[DFT (PBEsol)] LiMg2Pt (space group Fm-3m, #225), +1% biaxial strain in the (001) plane: density ρ = 6.410 g/cc, average nearest-neighbour interatomic distance = 2.763 Å, shortest bond length from Pt to its first coordination sphere = 2.763 Å, longest Pt bond length in the first coordination shell = 2.763 Å, ε_⊥ (normal to the (001) plane) = -1.305 %
[DFT (PBEsol)] NaTaO3 (space group R3c, #161): density ρ = 7.058 g/cc, lattice parameter along the a axis = 5.492 Å, c-axis length = 13.61 Å, Ta-site bond length averaged over the 6 nearest neighbours = 1.981 Å [expt.: NaTaO3 (perovskite type, Pnma): density 7.119 g/cm³ (X-ray cell volume)]
[DFT (PBEsol)] NiFe2S4 (space group Fd-3m, #227): density ρ = 5.038 g/cc, average nearest-neighbour interatomic distance = 2.154 Å, lattice parameter along the a axis = 9.234 Å, Fe-site bond length averaged over the 6 nearest neighbours = 2.241 Å
[DFT (PBEsol)] LiAuRe2O8 (space group I-4, #82): density ρ = 7.465 g/cc, average nearest-neighbour interatomic distance = 1.847 Å, lattice parameter along the a axis = 5.374 Å, c-axis length = 10.85 Å, Li-site bond length averaged over the 8 nearest neighbours = 2.473 Å
[DFT (PBE)] WC-type VN: density ρ = 6.274 g/cc, average nearest-neighbour interatomic distance = 2.062 Å, lattice parameter along the a axis = 2.739 Å, c-axis length = 2.645 Å, V-site bond length averaged over the 6 nearest neighbours = 2.062 Å [expt.: VN (NaCl type, Fm-3m): density 6.102 g/cm³ (X-ray density)]
[PBE+D3(BJ)] VNbSe4 (space group P-6m2, #187): density ρ = 6.283 g/cc, average nearest-neighbour interatomic distance = 2.541 Å, lattice parameter along the a axis = 3.365 Å, c-axis length = 12.39 Å, Se-site bond length averaged over the 3 nearest neighbours = 2.541 Å
[DFT (PBE)] MgCu2-type SrAl2 (space group Fd-3m): density ρ = 3.302 g/cc, average nearest-neighbour interatomic distance = 3.099 Å, lattice parameter along the a axis = 8.289 Å, Sr-site bond length averaged over the 16 nearest neighbours = 3.475 Å [expt.: a = 8.325 Å; SrAl2 (orthorhombic, Imma): density 3.12 g/cm³]
[DFT (PBEsol)] ordered Hg0.5Zn0.5S (space group P3m1, #156): density ρ = 6.170 g/cc, average nearest-neighbour interatomic distance = 2.378 Å, lattice parameter along the a axis = 3.949 Å, c-axis length = 6.578 Å, S-site bond length averaged over the 4 nearest neighbours = 2.440 Å
[PBE+D3(BJ)] B2 AgI: density ρ = 7.268 g/cc, average nearest-neighbour interatomic distance = 3.266 Å, lattice parameter along the a axis = 3.771 Å, shortest distance between silver and a neighbouring atom = 3.266 Å [expt.: AgI (β, wurtzite, P63mc): density 5.67 g/cm³]
[PBE+D3(BJ)] TiSSe (space group R3m, #160): density ρ = 4.447 g/cc, average nearest-neighbour interatomic distance = 2.469 Å, lattice parameter along the a axis = 3.375 Å, c-axis length = 18.05 Å, Ti-site bond length averaged over the 6 nearest neighbours = 2.496 Å
[DFT (PBE)] Ca2CuAsO4 (space group P4/mmm, #123): density ρ = 4.529 g/cc, average nearest-neighbour interatomic distance = 2.135 Å, lattice parameter along the a axis = 4.020 Å, c-axis length = 6.412 Å, As-site bond length averaged over the 4 nearest neighbours = 2.010 Å
[DFT (PBEsol)] PtAg3 (space group Pm-3m, #221), +0.75% biaxial strain in the (001) plane: density ρ = 13.33 g/cc, average nearest-neighbour interatomic distance = 2.829 Å, shortest bond length from Ag to its first coordination sphere = 2.829 Å, longest Ag bond length in the first coordination shell = 2.855 Å, ε_⊥ (normal to the (001) plane) = -1.091 %
[DFT (PBE)] LuGa2AlO6 (space group Cm, #8): density ρ = 5.869 g/cc, average nearest-neighbour interatomic distance = 1.865 Å, lattice parameter along the a axis = 11.72 Å, lattice parameter b = 3.226 Å, c-axis length = 7.006 Å, conventional unit cell angle β = 110.9 deg
[DFT (PBEsol)] CaMoO2S (space group P4/mmm, #123): density ρ = 4.470 g/cc, average nearest-neighbour interatomic distance = 2.208 Å, lattice parameter along the a axis = 3.888 Å, c-axis length = 4.917 Å, Ca-site bond length averaged over the 12 nearest neighbours = 3.006 Å
[r2SCAN meta-GGA] CaSrHfSnO6 (space group Pmmm, #47): density ρ = 6.421 g/cc, average nearest-neighbour interatomic distance = 2.196 Å, lattice parameter along the a axis = 4.083 Å, lattice parameter b = 5.737 Å, c-axis length = 5.750 Å, Ca-site bond length averaged over the 12 nearest neighbours = 2.870 Å
[PBE+D3(BJ)] HfPtSe4 (space group P2/m): density ρ = 8.521 g/cc, average nearest-neighbour interatomic distance = 2.574 Å, lattice parameter along the a axis = 5.894 Å, lattice parameter b = 3.739 Å, c-axis length = 6.101 Å, conventional unit cell angle β = 92.21 deg
[DFT (PBE)] LiSr3TaO6 (space group R-3c, #167): density ρ = 5.711 g/cc, average nearest-neighbour interatomic distance = 2.167 Å, lattice parameter along the a axis = 9.888 Å, c-axis length = 11.27 Å, Ta-site bond length averaged over the 6 nearest neighbours = 2.011 Å
[r2SCAN meta-GGA] Ag2CuHgAs2S6 (space group P1): density ρ = 5.376 g/cc, average nearest-neighbour interatomic distance = 2.331 Å, lattice parameter along the a axis = 6.472 Å, lattice parameter b = 6.482 Å, c-axis length = 7.643 Å, Cu-site bond length averaged over the 4 nearest neighbours = 2.317 Å
[DFT (PBEsol)] chalcopyrite ZnSnAs2 (space group I-42d): density ρ = 5.528 g/cc, average nearest-neighbour interatomic distance = 2.495 Å, lattice parameter along the a axis = 5.845 Å, c-axis length = 11.74 Å, Zn-site bond length averaged over the 4 nearest neighbours = 2.452 Å [expt.: density 5.53 g/cm³ (298 K, pycnometry), a = 5.851, c = 11.704 Å (chalcopyrite, 298 K)]
[DFT (PBEsol)] rocksalt GaN (space group Fm-3m, #225): density ρ = 7.386 g/cc, average nearest-neighbour interatomic distance = 2.111 Å, lattice parameter along the a axis = 4.223 Å, Ga-site bond length averaged over the 6 nearest neighbours = 2.111 Å [expt.: GaN (zincblende, wurtzite): density 6.1 g/cm³ (300 K)]
[r2SCAN meta-GGA] ordered Ga0.25Al0.75As (space group Pmm2, #25): density ρ = 4.209 g/cc, average nearest-neighbour interatomic distance = 2.427 Å, lattice parameter along the a axis = 4.220 Å, lattice parameter b = 5.794 Å, c-axis length = 7.266 Å, As-site bond length averaged over the 5 nearest neighbours = 2.616 Å
[DFT (PBEsol)] KSn2BiF2 (space group P-6m2, #187), at 2 GPa: density ρ = 6.982 g/cc, average nearest-neighbour interatomic distance = 2.749 Å, Bi-site bond length averaged over the 6 nearest neighbours = 3.353 Å
[DFT (PBE)] In2GaAlAs4 (space group Fmm2, #42): density ρ = 4.915 g/cc, average nearest-neighbour interatomic distance = 2.533 Å, lattice parameter along the a axis = 8.423 Å, lattice parameter b = 16.88 Å, c-axis length = 11.90 Å
[DFT (PBE)] Li2Ag3F6 (space group C2/m, #12): density ρ = 5.285 g/cc, average nearest-neighbour interatomic distance = 2.012 Å, lattice parameter along the a axis = 5.578 Å, lattice parameter b = 5.413 Å, c-axis length = 9.565 Å, conventional unit cell angle β = 100.7 deg